Computed values

formula  symmetry  case  theory  result  measured
Rb5AuI4  I4/mmm  +1.5% (001) biaxial strain, out-of-plane dimension fixed  HISS  calculated Eg^dir 3.556 eV  -
Cs2RbTlPd2S4  Cm  under +3.38% shear between [001] and [010]  TASK  calculated Eg^dir 1.834 eV  -
t-zirconium(IV) oxide  -  uniaxially strained by -2% along [001]  HSE  calculated Eg^dir 5.644 eV  ZrO2 (tetragonal, P42/nmc): smallest direct gap 5.87 eV (film, nanostructure, 5 nm layers in Al2O3 nanolaminate, Al2O3 absorption subtracted, optical transmission and reflection)
BeGeN2  I-42d  +1.6% biaxial strain in the (001) plane  HSE  calculated Eg^dir 4.343 eV  unstrained BeGeN2 (Pmc21): band gap 4.9 eV (powder, diffuse reflectance)
Mg5ZnO6  P4/mmm  +1% biaxial strain parallel to (001)  RS-DDH  calculated Eg^dir 6.486 eV  -
GeInF5  C2/c  with the lattice vectors of GeBiF5  HSE  calculated Eg^dir 4.564 eV  -
Cd3Be3Se4Te2  P3m1  -  r²SCAN+SOC  calculated Eg^dir 0.571 eV  -
MgBeGeSiAs4  I-4  -  HSE  calculated Eg^dir 1.832 eV; direction-averaged hole mass mh (harmonic mean) 0.243 mₑ; polycrystalline shear modulus in the Voigt-Reuss-Hill approximation 41.48 GPa; VRH Young's modulus 104.1 GPa; elastic stiffness constant C11 108.7 GPa; elastic stiffness constant C12 49.81 GPa  -
SrNbNO2  I4cm  uniaxially strained by +1% along [110]  DFT-LDA  calculated Eg^dir 1.337 eV  unstrained SrNbNO2 (perovskite, I4/mcm): band gap 1.8 eV (powder, UV-vis diffuse reflectance spectroscopy)
TiSiO4  Cmmm  -  evGW0@r²SCAN  calculated Eg^dir 3.296 eV  -
ordered Ga0.5Al0.5As  P3m1  +1.5% (0001) biaxial strain, out-of-plane dimension fixed  r²SCAN  calculated Eg^dir 0.992 eV  -
Fr2CuAgO4  Amm2  +3% uniaxial strain along [100], other dimensions held  r²SCAN  calculated Eg^dir 1.490 eV  -
Cu2ZnY2Se5  Cm  -  AM05  calculated Eg^dir 1.293 eV  -
Al6Si5  R-3c  -  evGW0@r²SCAN  calculated Eg^dir 1.221 eV  -
FrRbTiCl6  F-43m  on the lattice of FrCsTiCl6  HSE  calculated Eg^dir 3.698 eV  -
ordered YSc0.5In0.5N2  I4/mmm  P = 3 GPa  TASK  calculated Eg^dir 1.464 eV  -
CuAl3P2Se2  P-4m2  -1% biaxial strain in the (001) plane  AM05  calculated Eg^dir 0.995 eV  -
YBi3O4Se2  Amm2  +1% biaxial strain in the (001) plane, other dimensions held  HSE12s  calculated Eg^dir 2.569 eV  -
ordered K2S0.5Se0.5  P4/mmm  -  HSE  calculated Eg^dir 3.132 eV  -
ordered Ge0.25Si0.75  R3m  +1.6% biaxial strain parallel to (0001)  GGA-PBEsol  calculated Eg^dir 0.696 eV  -
Rb2LiIrBr6  P-3m1  -1.2% biaxial strain parallel to (11-20)  RS-DDH  calculated Eg^dir 4.162 eV  -
KAuO2  Cmcm  +1.5% biaxial strain in the (001) plane, other dimensions held  DSH  calculated Eg^dir 5.795 eV  -
ordered Zn0.125Hg0.875S0.125Se0.875  P3m1  -  B3PW91  calculated Eg^dir 0.378 eV  -
ZnGaNO  Pca2_1  -  GGA-PBEsol  calculated Eg^dir 1.256 eV  -